Calculated properties

DFT-PBEsol predicts that CdIn2GeAs4 (I-42m) has an elastic constant C44 of 37.22 GPa, a Poisson's ratio (Hill average) of 0.297, a longitudinal speed of sound in a polycrystal of 4.145 km/s, a transverse speed of sound in a polycrystal of 2.227 km/s and an elastic Debye temperature of 248.3 K. TASK predicts that a substitutional Bi impurity at the Cr site (Bi_Cr) in C40 CrSi2 (1 out of 9) has a calculated gap between filled and empty levels of 0.000 eV. rev-vdW-DF2 predicts that a substitutional Y impurity at the Sn site (Y_Sn) in 4H-SnS2 (P63mc) (1 out of 8) (remark: doubtful: it includes the strain energy of another functional's geometry) has a substitution energy of -2.45 eV. hybrid DFT (HSE06) predicts that BaCeN2 (P63/mmc) has a calculated band gap of 1.43 eV. DFT (LDA) predicts that an atomically thin sheet of ZrTi2Sn2Se10 (C2/m) (layer number N = 1) has an electron affinity of 5.59 eV. rev-vdW-DF2 predicts that FePt (C2/m) has a density of states within about 0.2 eV of the Fermi level of 0.830 states/eV per atom, a mean Fermi velocity of 3.350 10⁵ m/s, a spin polarisation near the Fermi level of -39.45 % and a largest spin moment on one atom of 2.806 μB. When FePt (P4/mmm) is measured, the ordered moment is 2.8 μB (for Fe). hybrid DFT (HSE06) predicts that the (010) surface plane of Cd4ZnS4Se (Imm2) (film 6.1 angstroms in thickness) has an ionization energy of 6.18 eV. v2-sregTM predicts that a neutral W-on-Al antisite (W_Al) (next to 9 Al and 3 W) in WAl5 (P-1) (36-site supercell) has a density of states within about 0.4 eV of the Fermi level of 0.278 states/eV per atom. optB86b-vdW predicts that beta-PbO2 (P42/mnm) has a calculated band gap of 0.00 eV. Measurements on it find an optical gap of 1.7 eV (β). PET-OMAD-S (machine-learned potential) predicts that the (110) surface plane of Zr2TiAu (P4/mmm) (film 4.4 angstroms in thickness) has a surface energy of 1.41 J/m2. DFT-PBEsol predicts that YAsS (Pnma) has an energy of formation of -1.66 eV/atom. hybrid DFT (HSE06) gives the (010) surface plane of Ba2AlSiP (P21/m) (film 17.3 angstroms in thickness) a calculated smallest direct gap of 0.765 eV.